DFT results

DFT-HSE06 gives monoclinic Sr3Ga2P4 [C2/c] a calculated least direct gap of 1.87 eV and a calculated band gap with spin-orbit coupling of 1.77 eV.

DFT-HSE06 predicts that triclinic ordered CuIn0.5Al0.5Se1.5S0.5 [P1] has a calculated least direct gap of 1.60 eV and a calculated band gap with spin-orbit coupling of 1.55 eV.

DFT-HSE06 predicts that trigonal SrCa2P2 [P-3m1] has a calculated least direct gap of 2.74 eV, a calculated band gap with spin-orbit coupling of 2.33 eV, a density of 2.66 g/cm³ and an energy above competing phases of -37 meV/atom.

DFT-HSE06 gives monoclinic Ba2Zr3S8 [C2/m] a calculated least direct gap of 2.52 eV and a calculated band gap with spin-orbit coupling of 2.38 eV.

DFT-HSE06 gives rhombohedral AgBiTe2 [R-3m] a calculated least direct gap of 1.38 eV. Measurements on AgBiTe2 (rocksalt (B1), Fm-3m) find a band gap of 0.3 eV.

r²SCAN+rVV10 predicts that cubic Tl3NbTe4 [I-43m] has a calculated least direct gap of 1.54 eV.

r²SCAN+U gives rhombohedral CoSnF6 [R-3] a calculated least direct gap of 3.36 eV.

DFT-HSE06 predicts that cubic Gd2Zr2O7 [Fd-3m] has a calculated least direct gap of 4.71 eV and a calculated band gap with spin-orbit coupling of 4.59 eV.

DFT-HSE06 gives GaCrO3 [R-3] a calculated least direct gap of 5.12 eV and a calculated band gap with spin-orbit coupling of 5.08 eV.

DFT-HSE06 gives Gd3Y13O24 [P1] a calculated least direct gap of 5.54 eV.

DFT-HSE06 gives Ba3Si6O9N4 [P3] a calculated least direct gap of 6.33 eV and a calculated band gap with spin-orbit coupling of 6.05 eV.

DFT-HSE06 predicts that monoclinic Mg2Mn3O8 [C2/m] has a calculated least direct gap of 3.85 eV.

r²SCANh gives cubic ZnO2 a calculated least direct gap of 4.20 eV, a density of 5.64 g/cm³ and an energy above competing phases of 225 meV/atom. In the lab, it shows a density of 5.5 g/cm³ (298 K).

DFT-HSE06 gives monoclinic NaBiSeS [C2/m] a calculated least direct gap of 1.12 eV and a calculated band gap with spin-orbit coupling of 0.55 eV.

DFT-HSE06 predicts that ilmenite-type MgGeO3 [R-3] has a calculated least direct gap of 6.04 eV and a calculated band gap with spin-orbit coupling of 5.91 eV. In the lab, MgGeO3 (Pbca) shows an optical gap of 5.68 eV (polycrystal, 295 K, diffuse reflectance).

DFT-HSE06 predicts that monoclinic Zr5Ti7O24 [Pc] has a calculated least direct gap of 4.89 eV, a density of 5.09 g/cm³ and an energy above competing phases of 28 meV/atom.